{"compound": "Ni2AuAg intermetallic", "space_group": "Pmm2, No. 25", "method": "WC", "D(E) averaged from about 0.2 eV below to about 0.2 eV above E_F [states/eV per atom]": 1.164, "average electron speed at the Fermi level [10⁵ m/s]": 2.393, "spin polarization near the Fermi level [%]": -60.61, "largest local spin magnetic moment μ_spin [Bohr magnetons]": 0.381}
{"compound": "NaCl-type SrS", "system": "uniaxial [001] strain of +1%", "method": "GW (G0W0 from PBEsol)", "calculated VBM–CBM gap [eV]": 3.96, "measured": "unstrained SrS (Fm-3m): band gap 4.1 eV"}